First-principles data

1. KAgCO3 [Pcca], Ge substituting for C, 25% Ge: HSE06 calculated largest spacing between adjacent energy levels near the Fermi level 3.460 eV, calculated electronic gap between occupied and empty levels 3.460 eV
2. In3Al2P3Sb2 [Cm], Si dopant on a P site (site 3 of 3), 1 in 9: HSE06 calculated largest spacing between adjacent energy levels near the Fermi level 1.023 eV, calculated electronic gap between occupied and empty levels 0.000 eV
3. InGa3Al2P6 [C222]: r²SCAN calculated largest spacing between adjacent energy levels near the Fermi level 1.887 eV, calculated electronic gap between occupied and empty levels 1.887 eV
4. AgGaSnS4 [I-4], Bi substituting for Sn, 1 in 5: DD-RSH-CAM (remark: doubtful) calculated largest spacing between adjacent energy levels near the Fermi level 1.206 eV
5. Na5H4F [R-3m]: DD-r2SCANH calculated largest spacing between adjacent energy levels near the Fermi level 6.739 eV, calculated electronic gap between occupied and empty levels 6.739 eV
6. BaAlSnH [P3m1], neutral Sn vacancy, 36-atom cell: HSE06 calculated largest spacing between adjacent energy levels near the Fermi level 0.328 eV, calculated electronic gap between occupied and empty levels 0.000 eV
7. InAl3AsSb3 [Pm], Hg dopant on an Al site (next to 1 As and 3 Sb), 1 in 12: HSE06 calculated largest spacing between adjacent energy levels near the Fermi level 0.658 eV, calculated electronic gap between occupied and empty levels 0.000 eV
8. Ca2NCl [P63/mmc]: HSE06 calculated largest spacing between adjacent energy levels near the Fermi level 3.636 eV, calculated electronic gap between occupied and empty levels 3.636 eV
9. A-type Y2O3 [P-3m1]: RS-DDH calculated largest spacing between adjacent energy levels near the Fermi level 6.274 eV, calculated electronic gap between occupied and empty levels 6.274 eV [expt.: Y2O3 (cubic, Ia-3): band gap 5.6 eV]
10. Sr2YAsO6 [R-3], neutral vacant O site, 30-atom cell: HSE06 calculated largest spacing between adjacent energy levels near the Fermi level 3.666 eV, calculated electronic gap between occupied and empty levels 3.666 eV
11. MgZn2O3 [C2221], Cu dopant on a Mg site, 1 in 8: HSE06 calculated largest spacing between adjacent energy levels near the Fermi level 2.978 eV, calculated electronic gap between occupied and empty levels 2.978 eV, total spin magnetic moment of the cell 1 μ_B, max. atomic spin moment m_s 0.778 μ_B [expt.: MgZn2O3 (alloy, P63mc): band gap 3.99 eV (film, optical transmission)]
12. In8TeS3Se4 [Pm]: HSEsol calculated largest spacing between adjacent energy levels near the Fermi level 1.220 eV, calculated electronic gap between occupied and empty levels 1.220 eV
13. Zn2GaNO2 [Cmc21], Pb dopant on a Ga site, 1 in 6: HSE06 (remark: doubtful: the moment doesn't fit the electron count, so bands are partly filled on this k-mesh) calculated largest spacing between adjacent energy levels near the Fermi level 1.186 eV, calculated electronic gap between occupied and empty levels 0.000 eV, total spin magnetic moment of the cell 0.750 μ_B, max. atomic spin moment m_s 0.149 μ_B
14. PbCd2Hg2Se5 [P1], neutral Se vacancy (next to 1 Cd, 1 Hg and 2 Pb), 30-atom cell: GW (G₀W₀@r2SCAN) calculated largest spacing between adjacent energy levels near the Fermi level 0.811 eV, calculated electronic gap between occupied and empty levels 0.811 eV
15. Hf4ZrSe10 [C2/m], neutral Hf vacancy (site 2 of 2), 45-atom cell: HSE06+D3(BJ) (remark: doubtful: the moment doesn't fit the electron count, so bands are partly filled on this k-mesh) calculated largest spacing between adjacent energy levels near the Fermi level 0.663 eV, calculated electronic gap between occupied and empty levels 0.000 eV, total spin magnetic moment of the cell 1.249 μ_B, max. atomic spin moment m_s 0.211 μ_B
16. LiScHf2O6 [R3], Co dopant on a Li site, 1 in 4: PBEsol calculated largest spacing between adjacent energy levels near the Fermi level 2.038 eV, calculated electronic gap between occupied and empty levels 1.233 eV
17. Ruddlesden–Popper Sr3Ti2O7 [I4/mmm], Se dopant on an O site (site 1 of 3), 1 in 28: HSE06 calculated largest spacing between adjacent energy levels near the Fermi level 2.676 eV, calculated electronic gap between occupied and empty levels 2.676 eV [expt.: undoped Sr3Ti2O7 (I4/mmm): band gap 3.44 eV (powder, 295 K, diffuse reflectance)]
18. SnSi2Ge3 [Pm], neutral O interstitial, 24-atom cell: HSE06 calculated largest spacing between adjacent energy levels near the Fermi level 0.569 eV, calculated electronic gap between occupied and empty levels 0.569 eV
19. GaAl7P3As5 [Pm], Zn substituting for Al (site 6 of 7), 1 in 14: HSE06 (remark: doubtful: the run may have ended in a false, metastable or unconverged electronic or spin state) calculated largest spacing between adjacent energy levels near the Fermi level 1.674 eV
20. ZrBr2I2 [P-1], neutral Cu interstitial, 30-atom cell: PBE0 (remark: doubtful) calculated largest spacing between adjacent energy levels near the Fermi level 1.763 eV
21. TlBC4N4 [C2/c], neutral Ar interstitial, 40-atom cell: r2SCAN+SOC calculated largest spacing between adjacent energy levels near the Fermi level 5.024 eV, calculated electronic gap between occupied and empty levels 5.024 eV
22. GaI2 [C2], neutral vacant I site (site 2 of 2), 48-atom cell: DD-RSH-CAM calculated largest spacing between adjacent energy levels near the Fermi level 2.343 eV, calculated electronic gap between occupied and empty levels 2.343 eV, total spin magnetic moment of the cell 1 μ_B, max. atomic spin moment m_s 0.308 μ_B
23. NbV2Al [Fm-3m], W dopant on a Nb site, 1 in 8: HSE06 (remark: doubtful) calculated largest spacing between adjacent energy levels near the Fermi level 0.858 eV, calculated electronic gap between occupied and empty levels 0.000 eV
24. Hf2S3Te, neutral vacant Hf site (4-fold site) in a sheet, 36-atom cell: HISS calculated largest spacing between adjacent energy levels near the Fermi level 1.266 eV, calculated electronic gap between occupied and empty levels 1.266 eV